With DFT-PBEsol, we obtain for ScCoF6 [R-3] (on the lattice of TlCoF6) a spin polarization around the Fermi energy of -100 % and a largest single-site spin moment (m_max) of 3.124 Bohr magnetons.
With PET-OMat-S (machine-learned potential), we obtain for Si7C [Pm, #6] (under an applied pressure of 2.5 GPa) an average volume per atom of 17.1 Å^3/atom.
With MS-PBEl, we obtain for InAl2B2As5 [C2, #5] (Cm-type order, 53% pairs of dissimilar atoms) (remark: doubtful: it includes the strain energy of another functional's geometry) a total energy with respect to the Cm configuration with 37% unlike-atom pairs of -8.324 meV per atom.
Calculations on Sc2CoAl [P4/mmm] (on the lattice of Sc2CoIn) with DFT-HSE06 yield a magnetic moment per atom of 0.26 μ_B/atom.
With DFT-r2SCAN, we obtain for Fe9Mo3Co2 [Amm2] (at 15 GPa) (remark: doubtful) a longest center-to-vertex distance in the Mo coordination polyhedron of 2.865 Å and a volumetric strain of -6.196 %.
Calculations on NbP2 [C2/m] (-1% biaxial strain in the (010) plane) with DFT-HSE06 yield a strain energy of 4.513 meV per atom and an average in-plane normal stress (+ tensile, − compressive) of -5.008 GPa.
Calculations on PtSiGe [Imma, #74] with DFT (LDA) (remark: doubtful: it includes the strain energy of another functional's geometry) yield an energy relative to the ordered P4/nmm structure of 16.52 meV per atom.
Calculations on UPdGe [P-62m] with BEEF-vdW yield a magnetic moment per atom of 0.89 μ_B/atom.
As measured, unstrained MnSn2 (I4/mcm) has a volume of 19.94 Å³/atom (157 K, diffraction). Calculations on manganese distannide [I4/mcm, #140] ([001] axis strained uniaxially by +2.4%) with DFT-PBEsol yield an average volume per atom of 19.0 Å^3/atom.
With PET-OMAD-S (machine-learned potential), we obtain for Hg5Al2 [C2/c, #15] an E_form of 0.02 eV per atom.
Calculations on yttrium orthoferrite [P4mm, #99] with BEEF-vdW (remark: not the ground state) yield a mean density of states in a window of roughly ±0.2 eV centred on E_F of 0.230 states/eV per atom, a spin polarization around the Fermi energy of -19.77 % and a largest single-site spin moment (m_max) of 3.833 Bohr magnetons.
With SCAN, we obtain for YScTe [P4/nmm, #129] (remark: doubtful: it includes the strain energy of another functional's geometry) an E_form of -0.99 eV per atom.
With rVV10, we obtain for C4F6 [R-3m, #166] (under an applied pressure of 3 GPa) an average volume per atom of 11.3 Å^3/atom.
Calculations on Sn3Ge4Si3 [Imm2, #44] with DFT-HSE06 yield an a-axis lattice constant of 4.153 Å, a lattice parameter b of 4.153 Å, a cell parameter along the c axis of 29.39 Å, a density of 4.788 g/cm³, an average nearest-neighbor distance of 2.526 Å and a shortest bond length from Si to its first coordination sphere of 2.461 Å.
With PET-OMat-S (machine-learned potential), we obtain for WFeNi6 [P4/mmm, #123] (under an applied pressure of 2.5 GPa) an average volume per atom of 11.4 Å^3/atom.
Calculations on WCo2 [C2/m, #12] (under an applied pressure of 12 GPa) with HISS yield an average volume per atom of 11.2 Å^3/atom.
With MACE-MPA-0 (machine-learned potential), we obtain for La2Co2ZnCd [P-3m1, #164] an E_form of -0.05 eV per atom.
With DFT-PBEsol, we obtain for Ta2Ag9Ni [P4/mmm, #123] an average volume per atom of 16.5 Å^3/atom.
Calculations on Ge4Se3Te [Pm, #6] ([010] axis strained uniaxially by -0.8%) with rev-vdW-DF2 yield a calculated band gap E_g of 0.43 eV.
Calculations on HfZrMo2Si2 [Pmn2_1, #31] with PET-MAD-S 1.6 (machine-learned potential) yield an E_form of -0.76 eV per atom.
With SevenNet-0 (machine-learned potential), we obtain for MgLa3S [Pmmm, #47] (remark: doubtful: it relaxed to a cell whose proportions differ from the given one's by over 8%) an average volume per atom of 30.7 Å^3/atom.
Measurements on CClN (Pmmn) find a highest zone-centre phonon of 2210 cm⁻¹ (polycrystal, 78 K, Raman). Calculations on CClN [Pmmn] with r2SCAN+D3(BJ) (remark: without LO-TO splitting) yield a highest phonon wavenumber at q = 0 (without LO–TO splitting) of 2265 1/cm.
Calculations on Fr2PtF5 [P4/mmm] with OFR2 yield a calculated band gap E_g of 0.00 eV.
With DFT-HSE06, we obtain for Sr2BiSbO2S3 [P-1] (P-1 order with 60% unlike pairs) an energy relative to the ordered Cm structure of -4.771 meV per atom.